Simulation summary

(101)-oriented alpha-cristobalite SiO<sub>2</sub> with 4.9 Q3 Si-OH surface sites per nm², band of the O-H stretch of hydrogen-bonded OH bonded to Si (the higher in wavenumber of 2 such; one mode per cell) at the reacting site before the step O-Hf(C5H5)(NMe2)2* → O-HfH(C5H5)(NMe2)* + MeN=CH2 (earlier: HfCp(NMe2)3 binds at O-H and loses NMe2 as HNMe2), 1.6 nm² surface cell by r2SCAN+rVV10 (remark: not checked against measurements) -> integrated IR absorption intensity per cell, polarised along the surface normal 17 km/mol
amorphous In-Ga-Zn-O (In:Ga:Zn = 2:2:1), In atom (bonded to 5 O and 1 H; to 6 O without the defect; 1.98 Å from the defect) at interstitial H (charge -1; as H on metal; nearest metals In at 1.9 Å, In at 2.0 Å, Ga at 2.8 Å, Ga at 3.0 Å and In at 3.3 Å) by LAK on r2SCAN geometries (remark: such values missed their lab check, which had only other elements; a learned potential made the glass; usually not the lowest form at this charge) -> ¹¹⁵In quadrupolar coupling constant C_Q 253 MHz
body-centered cubic metallic lithium, after r2SCAN structural relaxation by PBEsol + Boltzmann transport with a constant mean free path (remark: the same calculation in r2SCAN missed its lab check) -> Hall carrier concentration n<sub>H</sub> at 295 K (from the magnitude of the mean R<sub>H</sub>) 4.76 ×10²² cm⁻³, Hall mobility per nm of mean free path at 295 K 1.36 cm²/(V s)
ScCuGe (P-62m) by DFT (r2SCAN) -> lattice constant a 6.498 Å, c-axis lattice parameter 3.961 Å [measured: a = 6.518 Å (Guinier powder X-ray diffraction)]
low-density amorphous structure of InGaZnO<sub>4</sub> at 5.53 grams per cubic centimetre, O atom (bonded to 1 In and 2 Ga; 3.50 Å from the defect) at an O vacancy holding one H (charge +1; as H on metal; the missing O was bonded to 2 In and 1 Ga; nearest metals In at 2.1 Å, In at 2.2 Å, Ga at 2.9 Å, Zn at 3.8 Å and Zn at 4.1 Å) by LAK on r2SCAN geometries (remark: such values missed their lab check; a learned potential made the glass) -> ¹⁷O quadrupolar coupling constant C_Q 3.93 MHz
bixbyite indium sesquioxide (Ia-3), complex of an oxygen self-interstitial and a substitutional silicon impurity at the indium site (O<sub>i</sub>–Si<sub>In</sub>), charge 0, spin 1/2, on the In site with 6 O at a mean 2.19 Å, about C1 symmetry, nucleus: In with 7 O at 2.09 to 2.47 Å, 2.09 Å from the atom with the most spin by hybrid DFT (HSE06) (remark: this charge is never the stable one; the isotropic part lacks core polarization) -> A<sub>iso</sub>(¹¹⁵In) -84.6 MHz, ¹¹⁵In dipolar hyperfine coupling T (A∥ = A<sub>iso</sub> + 2T) -1.75 MHz
O vacancy occupied by a single H atom in amorphous In-Ga-Zn-O (In:Ga:Zn = 2:3:1), total charge -1, r(Ga–H) = 1.58 Å, r(H···O) = 2.50 Å to the nearest O by DFT (r2SCAN) (remark: a learned potential made the glass; this method's wavenumbers just missed their lab check) -> highest harmonic vibrational frequency of H 1844 1/cm, net atomic charge of H from Bader analysis -0.44 e
near-interface regular Zr–O bond, a-ZrO<sub>2</sub> on a-SiO<sub>2</sub>, 2.1 Å into the amorphous ZrO2 from interface 1, total charge 0, reaction: Zr-O + H2 → Zr-H + H-O by r2SCAN + transition-state theory with a kT/h prefactor (remark: one path at one site in one model; not checked against measurements) -> log10 k<sub>f</sub> (k<sub>f</sub> in s⁻¹, ZPE-corrected) at 125 °C -16.7, log10 k<sub>f</sub> (k<sub>f</sub> in s⁻¹, ZPE-corrected) at 400 °C -4.4, zero-point-corrected log10 of the reverse reaction rate in s⁻¹ at 125 °C 10.2, zero-point-corrected log10 of the reverse reaction rate in s⁻¹ at 400 °C 11.5
the reaction CH3NC(CH2)NCH3* → CH3NC(CH2)NCH2* + H* on Si-terminated NiSi2(111) by harmonic transition-state theory on optB88-vdW//rev-vdW-DF2 (remark: the same calculation in rev-vdW-DF2 missed its lab check on barriers; the barrier may be too low, as DFT didn't follow the whole path) -> log10 of the forward rate coefficient in s⁻¹ at 200 °C 2.5, log10 of the forward rate coefficient in s⁻¹ at 300 °C 4.4, log10 of the forward rate coefficient in s⁻¹ at 400 °C 5.7, lg(k<sub>rev</sub>/s⁻¹) at 300 °C, site-normalised, unit coverages 6.6
the aqueous cleavage of the Ti-O bond of Ti(OH)3-OTi(OH)3 (a cluster model of TiO2) by HF2⁻ with NH4⁺, 3 further explicit waters, etchant at 1 mol/L, its parts already together, a path on which the metal first binds the new group by ωB97M-V/SMD//B3LYP-D4 (remark: this method missed its lab check; the change with temperature is unreliable; the metal has fewer neighbors than in many solids, so may react far more easily than its film; the metal may hold too few waters; ωB97M-V's barriers on metals are below measured ones; forms with a further bridge, which can be much lower, were left out) -> Gibbs free energy barrier at 80 °C (largest rise from the reactants or any preceding minimum) 53.9 kJ/mol, log10 of the Eyring rate constant per bond (s⁻¹) at 80 °C and 1 M preassociated etchant 4.9
TiO<sub>2</sub> in its anatase form, (001) film strained 50% of the way to the lattice of CaRuO3, space group I41/amd, the ideal anatase cell's axes a ≤ b by PBEsol on r2SCAN+rVV10 geometries (remark: this method missed its lab check) -> a-axis high-frequency permittivity ε<sub>∞</sub> 6.89, high-frequency dielectric constant along b 6.89, optical-frequency dielectric constant for E ∥ c 6.33
gas-phase dissociative ionization e⁻ + SnH2(PMe3) → SnH(PMe3) + H⁺ + 2 e⁻ by B2GP-PLYP-D3(BJ)//ωB97X-D3(BJ) (remark: not checked against measurements) -> thermochemical threshold at 0 K 16.18 eV